DFT results

MnP-type palladium monogermanide [Pnma] by DFT (r2SCAN) -> V/N 16 A^3/atom; vs measured: volume = 15.75 Å³/atom (diffraction)
dysprosium orthotantalate [P2/c] by hybrid DFT (HSE06) -> ρ$_{calc}$ 9.22 g/cm3, formation energy with respect to competing phases -64 meV atom⁻¹
Ge3SbTe6 [P21/m] by r2SCAN+rVV10 -> ΔE$_{f}$ 0.0 eV per atom
Li$_{2}$Ti$_{3}$O$_{6}$ [Fdd2] by r2SCAN+U -> max. atomic moment 0.64 μB, magnetic polarization J 0.21 T, energy advantage of parallel spin alignment over the best alternative arrangement 5 meV per magnetic atom
Sc$_{6}$Bi$_{5}$Te [P-62m] by isotropic Eliashberg theory in r2SCAN -> superconducting T$_{c}$ within the isotropic approximation to Eliashberg theory 0.0 K
copper(I) tetracyanoborate [P-43m] by BSE on r2SCAN -> X-ray linear dichroism (XLD) at the carbon K edge 0.00 Mb, BSE core-exciton binding energy of the first C K-edge peak 4.4 eV
LaCu$_{2}$In [Fm-3m] by DFT (r2SCAN) -> V/N 20 A^3/atom; vs measured: volume = 20.14 Å³/atom (diffraction)
Sr$_{3}$Ga$_{2}$O$_{6}$ [R3] by DFT (r2SCAN) -> ρ$_{calc}$ 4.62 g/cm3, formation energy with respect to competing phases 33 meV atom⁻¹, E$_{coh}$ per atom 5.19 eV per atom
beta-barium tetraborate by DFT (r2SCAN) -> shear modulus G 127 GPa, Young's modulus E 307 GPa
Ga$_{3}$O$_{3}$N [R-3m], temperature: 300 by hybrid DFT (HSE06) -> lattice thermal conductivity along the most conductive direction at 300 K from the Boltzmann transport equation with HSE06 14.49 W m⁻¹ K⁻¹, directionally averaged lattice thermal conductivity κ$_{L}$ of the isotopically pure crystal at 300 K from the HSE06 phonon BTE 14.46 W m⁻¹ K⁻¹, four-phonon scattering fraction for heat-carrying phonons at 300 K (BTE, HSE06) 9.0 %, phonon MFP at 50% of cumulative κ$_{L}$ at 300 K from the HSE06 Boltzmann transport equation 119.9 nm, κ$_{L}$ along a at 300 K (HSE06, BTE) 14.28 W m⁻¹ K⁻¹, BTE-calculated LTC along the b axis at 300 K using HSE06 14.28 W m⁻¹ K⁻¹
ordered Hg$_{0.75}$Zn$_{0.25}$Te [P-43m] by HSEsol -> computed direct band gap 0.45 eV, bandgap calculated with spin–orbit coupling (SOC) 0.14 eV, ρ$_{calc}$ 7.55 g/cm3, formation energy with respect to competing phases 7 meV atom⁻¹
Bi4Te5S [Cm] by rev-vdW-DF2 -> net magnetic moment μ 0.0 μB per atom